First-principles data

GGA-PBEsol gives stannite-type Cu2CdSnTe4 a computed band gap of 0.00 eV.
GGA-PBEsol gives antiperovskite Ca3NSb (-3% biaxial strain in the (111) plane) (remark: without LO-TO splitting) a highest zone-center phonon frequency of 350 cm⁻¹.
r²SCAN predicts that ScInN2 (I-42d) has a mean electron effective mass of 0.45 electron masses.
GGA-PBEsol gives sphalerite (ZnS) (-3% biaxial strain in the (001) plane) a shear modulus (Hill average) of 33.58 GPa, a Young's modulus (Hill average) of 89.50 GPa, an energy relative to the unstrained cell of 11.81 meV/atom, a Poisson's ratio (Hill average) of 0.333 and a longitudinal speed of sound in a polycrystal of 5.558 km/s. In experiments on unstrained ZnS (F-43m), the Young's modulus is 74.5 GPa (Cleartran grade) and the longitudinal speed of sound is 5.398 km/s (295 K, Voigt-Reuss-Hill average of measured elastic constants). In experiments on unstrained ZnS (sphalerite, F-43m), the Poisson's ratio is 0.31. In experiments on unstrained ZnS (β, F-43m), the shear modulus is 31.8 GPa (polycrystal).
GW (G0W0@PBE) gives w-BAs a computed band gap of 1.72 eV. In experiments on BAs (cubic (zinc blende), F-43m), the band gap is 1.82 eV (single crystal, 300 K, UV-visible absorption).
GGA-PBE predicts that GeSi3 (P-4m2) (+3.6% biaxial strain in the (110) plane, other dimensions held) has a computed smallest direct gap of 0.709 eV.
HSE06@PBE predicts that CdCl2-type CdBr2 (+3% uniaxial strain along [11-20]) has a computed band gap of 3.72 eV. Measurements on unstrained CdBr2 (R-3m) find a band gap of 4.5 eV.
non-SCC DFTB (tight binding) predicts that stishovite (SiO2) (P42/mnm) (+2% uniaxial strain along [100], other dimensions held) has an energy relative to the unstrained cell of 5.178 meV/atom and a uniaxial stress, positive in tension of 11.03 GPa.
PBEsol on HSE06 bands + SOC predicts that CuAu-ordered GaAlN2 (P-4m2) (+0.5% biaxial strain in the (001) plane) has an electron mobility at 300 K (normal to the strained plane) of 901.5 cm²/(V s), a hole mobility at 300 K (mean over directions) of 54.77 cm²/(V s), a hole mobility at 300 K (in the strained plane, on average) of 57.48 cm²/(V s) and a hole mobility at 300 K (normal to the strained plane) of 49.35 cm²/(V s). As measured, Al0.5Ga0.5N (alloy, P63mc) has an electron mobility of 74 cm²/(V s) (film, 4.4e+18 carriers per cm³, n-type, Si-In co-doped). As measured, Al0.5Ga0.5N (alloy, wurtzite, P63mc) has a hole mobility of 2.7 cm²/(V s) (film, 2.2e+17 carriers per cm³, p-type, Mg-doped, on AlN/sapphire template).
GGA-PBEsol predicts that LaRuGa (P4/nmm) has a resistivity at 300 K of 52.8 μΩ cm.
GGA-PBEsol predicts that 211 MAX phase V2AlC has a density of states within about 0.2 eV of the Fermi level of 0.547 states/eV per atom.
PET-OMat-S (machine-learned potential) predicts that zincblende ZnSe (+2% biaxial strain in the (111) plane) has a mean lattice thermal conductivity at 300 K of 12.18 W/(m K), a lattice thermal conductivity across the c axis at 300 K of 11.80 W/(m K), a lattice thermal conductivity along the c axis at 300 K of 12.94 W/(m K) and a mean lattice thermal conductivity at 300 K with a single isotope of each element of 12.85 W/(m K). When unstrained ZnSe (F-43m) is measured, the thermal conductivity is 18 W/(m K) (polycrystal, CVD) and the thermal conductivity is 18 W/(m K) (300 K, CVD material). When unstrained ZnSe (cubic, F-43m) is measured, the thermal conductivity is 18 W/(m K) (single crystal).
r²SCAN gives RhAl3 (Pm-3m) a density of states within about 0.2 eV of the Fermi level of 0.280 states/eV per atom.
optB88-vdW predicts that Ruddlesden-Popper Ba2SnO4 (I4/mmm) has a volume of 17.2 Å³ per atom. Measurements on it find a volume of 16.17 Å³/atom (diffraction).
GGA-PBEsol predicts that La3YAs4 (Pm-3m) has a bulk modulus of 73 GPa.
PET-OMAD-S (machine-learned potential) gives defect chalcopyrite CdGa2Te4 a volume of 31.3 Å³ per atom. As measured, it has a volume of 31.32 Å³/atom (diffraction).
GGA-PBE predicts that rock-salt SrSe (Fm-3m) has a bulk modulus of 41 GPa. When it is measured, the bulk modulus is 46.7 GPa (298 K, isothermal).
DFT-LDA predicts that AuCuAl (F-43m) has an elastic constant C44 of 2.12 GPa and a Poisson's ratio (Hill average) of 0.486.
r²SCAN gives rock-salt GaTe (Fm-3m) a density of states within about 0.2 eV of the Fermi level of 0.387 states/eV per atom, a mean Fermi velocity of 11.58 10⁵ m/s, a Drude plasma energy (mean over directions) of 7.634 eV and a resistivity times mean free path, ρλ (mean over directions) of 10.46 10⁻¹⁶ Ω m².
GGA-PBEsol predicts that AlPO4 (I-4) (at 12 GPa) (remark: without LO-TO splitting) has a highest zone-center phonon frequency of 1075 cm⁻¹.
GGA-PBE gives antifluorite Li2Se (Fm-3m) (+0.8% uniaxial strain along [001]) a volume of 18.2 Å³ per atom. When unstrained Li2Se (Fm-3m) is measured, the volume is 18.05 Å³/atom (diffraction).
GGA-PBEsol predicts that HfTiC2 (P4/nmm) has a volume of 11.1 Å³ per atom.
GGA-PBEsol predicts that cubic AlAs (-1% uniaxial strain along [111]) has a lattice constant a of 5.671 Å, a density of 3.712 g/cm³, a mean distance to the nearest neighbour of 2.448 Å, a shortest distance from Al to its first shell of neighbours of 2.448 Å, a longest distance from Al to its first shell of neighbours of 2.458 Å and a mean transverse strain of 0.218 %. In the lab, unstrained AlAs (F-43m) shows a density of 3.79 g/cm³ (298 K). In the lab, unstrained AlAs (zinc blende, F-43m) shows a = 5.7 Å.
GGA-PBEsol gives rocksalt PbSe (Fm-3m) (at 8 GPa) (remark: without LO-TO splitting) a highest zone-center phonon frequency of 99 cm⁻¹. Experimentally, PbSe (NaCl type, Fm-3m) at ambient pressure has a zone-centre TO phonon of 44 cm⁻¹ (77 K).
DFT-LDA gives ScGaAlN3 (P3m1) a volume of 9.4 Å³ per atom.
GGA-PBEsol gives Nb2AlC (P63/mmc) (on the lattice of V2AlC) a resistivity at 300 K of 7.9 μΩ cm. Experimentally, unstrained Nb2AlC (211 MAX phase, P63/mmc) has a resistivity of 39 μΩ cm (300 K).
SevenNet-0 (machine-learned potential) gives VW2MoC4 (Pmm2) a formation energy of -0.18 eV per atom.
GGA-PBEsol gives SrMg2Bi2 (P-3m1) a lowest optical phonon at the zone centre (negative if imaginary) of 54.94 cm⁻¹, a mean lattice thermal conductivity at 300 K of 4.261 W/(m K), a lattice thermal conductivity across the c axis at 300 K of 4.237 W/(m K), a lattice thermal conductivity along the c axis at 300 K of 4.310 W/(m K) and a mean lattice thermal conductivity at 300 K with a single isotope of each element of 4.288 W/(m K).
PBEsol+D3(BJ) predicts that 2H-SnS2 (P-3m1) (at 4.5 GPa) has a volume of 19.5 Å³ per atom.
PET-OMAD-S (machine-learned potential) predicts that YRu3B2 (P6/mmm) has a shear modulus (Hill average) of 97.38 GPa, a Young's modulus (Hill average) of 255.4 GPa, an elastic constant C11 of 345.5 GPa, an elastic constant C12 of 191.1 GPa, an elastic constant C13 of 144.7 GPa and an elastic constant C33 of 381.1 GPa.
PBE+D3 predicts that zinc-blende GaP (F-43m) (remark: doubtful) has a mean electron effective mass of 0.32 electron masses. Experimentally, GaP (F-43m) has an electron mass of 0.25 m_e (n-type, cyclotron mass, B along [100], pulsed-field cyclotron resonance).
GGA-PBEsol gives beta1-Cu3Al (Fm-3m) (+1.6% biaxial strain in the (001) plane) a volume of 12.0 Å³ per atom.